With DD-RSH-CAM, we obtain for an iron-on-manganese substitution in MnKCl<sub>3</sub> in P-1, No. 2 (substituted fraction x = 1/6) (remark: doubtful) a calculated widest gap near the Fermi level of 7.854 eV.
Calculations on a barium-on-strontium substitution in Ruddlesden-Popper TiSr<sub>2</sub>O<sub>4</sub> in I4/mmm, No. 139 (substituted fraction x = 1/10) with r²SCAN yield a calculated widest gap near the Fermi level of 2.421 eV and a calculated gap between filled and empty levels of 2.421 eV. In experiments on undoped TiSr2O4 (I4/mmm), the band gap is 3.5 eV (powder, UV-Vis against BaSO4).
With HSE06, we obtain for a neutral Cs vacancy in CsH in P-6m2 (36-atom cell) (remark: doubtful: the moment doesn't fit the electron count, so bands are partly filled on this k-mesh) a calculated widest gap near the Fermi level of 3.541 eV, a calculated gap between filled and empty levels of 0.000 eV, a net spin moment of the cell of 0.750 μB and a largest spin moment on one atom of 0.027 μB. Experiment gives CsH (Fm-3m) a band gap of 4.4 eV (at zero pressure).
Calculations on a neutral vacant tellurium site (next to 4 Sc) in Sc<sub>2</sub>SrTe<sub>4</sub> in P2<sub>1</sub>/m, No. 11 (simulation box of 28 atoms) with LDA yield a calculated widest gap near the Fermi level of 0.453 eV and a calculated gap between filled and empty levels of 0.000 eV.
Calculations on a tellurium-on-niobium substitution in tetragonal NbYO<sub>4</sub> in I4<sub>1</sub>/a, No. 88 (10% Te-doped) with r²SCAN yield a calculated widest gap near the Fermi level of 1.923 eV and a calculated gap between filled and empty levels of 0.764 eV. As measured, NbYO4 (C2/c) has an optical gap of 4.4 eV (at an unstated temperature, from Tauc plots of transmittance, on a single crystal).
With SCAN+rVV10, we obtain for Zn<sub>3</sub>MgSSe<sub>3</sub> in P3m1, No. 156 a calculated widest gap near the Fermi level of 2.091 eV and a calculated gap between filled and empty levels of 2.091 eV.
Calculations on a zirconium-on-scandium substitution (site 2 of 2) in SnCdSc<sub>2</sub>O<sub>6</sub> in R3, No. 146 (substituted fraction x = 1/8) with HSE06 yield a calculated widest gap near the Fermi level of 3.957 eV and a calculated gap between filled and empty levels of 0.000 eV.
With evGW0@r2SCAN, we obtain for an antimony-on-indium substitution in WZ InP (substituted fraction x = 1/24) (remark: doubtful) a calculated widest gap near the Fermi level of 0.612 eV. When InP (P63mc) is measured, the band gap is 1.42 eV (nanostructure, 300 K, photoluminescence).
With LDA, we obtain for a zirconium-on-silver substitution in AlAgS<sub>2</sub> in P3m1, No. 156 (substituted fraction x = 1/9) a calculated widest gap near the Fermi level of 1.117 eV and a calculated gap between filled and empty levels of 0.000 eV. Measurements on undoped AlAgS2 (I-42d) find a band gap of 3.13 eV (single crystal, room-temperature gap).
Calculations on a bromine-on-iodine substitution (site 2 of 2) in GaNa<sub>2</sub>I<sub>3</sub> in Immm, No. 71 (substituted fraction x = 1/27) with TASK yield a calculated widest gap near the Fermi level of 3.640 eV and a calculated gap between filled and empty levels of 3.640 eV.
With LDA, we obtain for a bromine-on-selenium substitution (site 3 of 5) in ordered GeS<sub>0.125</sub>Se<sub>0.875</sub> in Pm, No. 6 (substituted fraction x = 1/14) a calculated widest gap near the Fermi level of 0.290 eV and a calculated gap between filled and empty levels of 0.000 eV.
Calculations on a neutral sulfur interstitial in ZrMnY<sub>2</sub>S<sub>6</sub> in R3, No. 146 (simulation box of 30 atoms) with DD-r2SCANH yield a calculated widest gap near the Fermi level of 2.337 eV, a calculated gap between filled and empty levels of 2.337 eV, a net spin moment of the cell of 15 μB and a largest spin moment on one atom of 4.489 μB.
With HSE06, we obtain for a neutral vacant hafnium site (site 2 of 2) in ordered Hf<sub>0.75</sub>Zr<sub>0.25</sub>O<sub>2</sub> in C2/m, No. 12 (simulation box of 36 atoms) a calculated widest gap near the Fermi level of 2.942 eV, a calculated gap between filled and empty levels of 2.104 eV, a net spin moment of the cell of 4 μB and a largest spin moment on one atom of 0.857 μB.
With HSE06, we obtain for RhRb<sub>3</sub>F<sub>6</sub> in P-1, No. 2 a calculated widest gap near the Fermi level of 4.741 eV and a calculated gap between filled and empty levels of 4.741 eV.
With HSE06, we obtain for neutral interstitial oxygen in TaCu<sub>2</sub>KSe<sub>4</sub> in Pm, No. 6 (simulation box of 32 atoms) a calculated widest gap near the Fermi level of 2.436 eV and a calculated gap between filled and empty levels of 2.436 eV.
Calculations on Cd6S2Se3Te in Cm with HSE06 yield a calculated widest gap near the Fermi level of 1.247 eV and a calculated gap between filled and empty levels of 1.247 eV.
With B1WC, we obtain for a neutral lanthanum-on-sodium antisite (site 2 of 2) in TlLaNa<sub>2</sub>I<sub>6</sub> in R3, No. 146 (simulation box of 30 atoms) a calculated widest gap near the Fermi level of 2.825 eV and a calculated gap between filled and empty levels of 0.796 eV.
With PBEsol, we obtain for Cs2AgTlF6 in Fm-3m a calculated widest gap near the Fermi level of 1.777 eV and a calculated gap between filled and empty levels of 0.416 eV.
With HSE06, we obtain for Cu3PSe4 in I-42m a calculated widest gap near the Fermi level of 0.977 eV and a calculated gap between filled and empty levels of 0.977 eV. Measurements on Cu3PSe4 (Pmn21) find an optical gap of 1.4 eV (at room temperature, by diffuse reflectance, on a powder).
Calculations on a lead-on-indium substitution in wolframite NbInO<sub>4</sub> (substituted fraction x = 1/4) with HSE06 (remark: doubtful) yield a calculated widest gap near the Fermi level of 2.215 eV.
Calculations on a neutral sodium-on-rubidium antisite in ZrNaRb<sub>2</sub>OF<sub>5</sub> in I4mm, No. 107 (simulation box of 30 atoms) with LAK yield a calculated widest gap near the Fermi level of 5.369 eV and a calculated gap between filled and empty levels of 5.369 eV.
Calculations on ordered Ga<sub>0.625</sub>Al<sub>0.375</sub>N in R3m, No. 160 with HSE06 yield a calculated widest gap near the Fermi level of 3.457 eV and a calculated gap between filled and empty levels of 3.457 eV.
With r²SCAN, we obtain for a rhodium-on-cobalt substitution in CoLa<sub>2</sub>MgO<sub>6</sub> in R-3, No. 148 (substituted fraction x = 1/4) a calculated widest gap near the Fermi level of 0.831 eV and a calculated gap between filled and empty levels of 0.000 eV.
Calculations on BiSbOS<sub>2</sub> in P4/nmm, No. 129 with HSE06+D3(BJ) yield a calculated widest gap near the Fermi level of 0.516 eV and a calculated gap between filled and empty levels of 0.516 eV.